Computed values

With LAK, we obtain for Ti2InZn [P4/mmm] an enthalpy of formation of -0.2 eV/atom.
With rSCAN, we obtain for Hf2CuIn [P4/mmm] an enthalpy of formation of -0.1 eV/atom.
Calculations on GaAl4As4Sb [I-4m2] with DFT-PBEsol yield a mean atomic volume of 24 A^3/atom.
With DFT (r2SCAN), we obtain for SrCaNI [P-3m1] a m_e* of 0.70 m_0.
As measured, unstrained MgMoN2 (P63/mmc) has a volume of 9.68 Å³/atom (298 K, diffraction). With PET-OMAD-S (machine-learned potential), we obtain for MgMoN2 [P63/mmc] (+4.5% biaxial strain in the (10-10) plane) a mean atomic volume of 10 A^3/atom.
With SCAN+rVV10, we obtain for Be₂SeS [Imma] an enthalpy of formation of -0.9 eV/atom.
Calculations on BaCa₂MgO [P4/mmm] with hybrid DFT (HSE06) yield a DOS within ~0.2 eV of E_F of 0.421 states/eV per atom, a Voigt–Reuss–Hill shear modulus of 21.98 GPa, a polycrystalline Young's modulus (Hill) of 54.24 GPa, an elastic constant C11 of 55.47 GPa, an elastic constant C12 of 35.61 GPa and an elastic constant C13 of 15.99 GPa.
Calculations on CaCdAl4 [F-43m] with hybrid DFT (HSE06) yield a DOS within ~0.2 eV of E_F of 0.472 states/eV per atom.
With hybrid DFT (HSE06), we obtain for KCu3O2 [P-3m1] (on the lattice of RbCu3O2) an avg. NN distance r_NN of 2.101 Å and an average nearest-neighbor distance at the 18-coordinate K site of 3.618 Å.
With DFT (LDA), we obtain for CdHg₃S₃Te [Pmn2₁] a theoretical E_gap of 0.0 eV.
With PET-OMAD-S (machine-learned potential), we obtain for BeHg₄Se₅ [I-4] a mean atomic volume of 26 A^3/atom.
Calculations on BiGaO₃ [Cm] with DFT (r2SCAN) yield a mean atomic volume of 13 A^3/atom.
With DFT (r2SCAN), we obtain for Sb2SO6 [C2/c] (remark: doubtful: two programs disagree under PBEsol) a lattice parameter b of 4.716 Å, a unit-cell parameter c of 8.863 Å, a ∠(a, c) of the conventional cell of 112.1 degrees and an average nearest-neighbor distance at the 8-coordinate Sb site of 2.634 Å.
With DFT (r2SCAN), we obtain for CaLaPdZn [F-43m] (on the lattice of CaLaPdAu) an avg. NN distance r_NN of 3.158 Å and an average nearest-neighbor distance at the 8-coordinate Zn site of 3.158 Å.
Calculations on SnGeAs2Se2 [Pnna] with r2SCAN+D3(BJ) yield a mean atomic volume of 28 A^3/atom.
Calculations on LaGeN2F [Cmcm] (-1.6% uniaxial strain along [100]) with PBEsol+D3 yield an E(ε) − E(0) of 1.467 meV per atom and a uniaxial tensile stress (negative in compression) of -1.924 GPa.
When NbNO (P21/c) is measured, the band gap is 2.1 eV (film). With hybrid DFT (HSE06), we obtain for baddeleyite-type NbNO [P2₁/c] (+1% biaxial strain in the (010) plane) a theoretical smallest direct gap of 3.086 eV, an E(ε) − E(0) of 3.169 meV per atom and an average in-plane stress (σ_xx + σ_yy)/2 (tensile > 0) of 4.748 GPa.
Calculations on Ir2Ag3 [R-3m] with DFT (r2SCAN) yield an enthalpy of formation of 0.3 eV/atom.
With DFT-PBEsol, we obtain for BaLa2O2 [I4/mmm] (on the lattice of BaY2O2) (remark: without LO-TO splitting) a highest Γ-point phonon frequency of 443 cm-1.
Calculations on Sr₆CuN [C2/m] with MS-B86bl (remark: doubtful: it includes the strain energy of another functional's geometry) yield an enthalpy of formation of -0.1 eV/atom.
With GFN1-xTB (tight binding), we obtain for 2H-silicon carbide [P6₃mc] (-4.5% uniaxial strain along [0001], other dimensions held) an E(ε) − E(0) of 35.72 meV per atom and a uniaxial tensile stress (negative in compression) of -23.08 GPa.
Calculations on YCu₄Si₂ [I4/mmm] with DFT-PBEsol (remark: without LO-TO splitting) yield a highest Γ-point phonon frequency of 421 cm-1.
Calculations on ZrPtCu₂ [Cmcm] with rSCAN yield a theoretical E_gap of 0.0 eV.
Calculations on BeCd₂Zn₂Te₅ [R3m] with DFT-PBEsol yield an elastic constant C13 of 30.16 GPa, an elastic constant C33 of 92.60 GPa, an elastic constant C44 of 16.69 GPa, a Poisson's ratio from the Hill-averaged bulk and shear moduli of 0.317, a longitudinal sound speed in the polycrystalline material of 3.576 km s⁻¹ and an isotropic aggregate V_S of 1.853 km s⁻¹.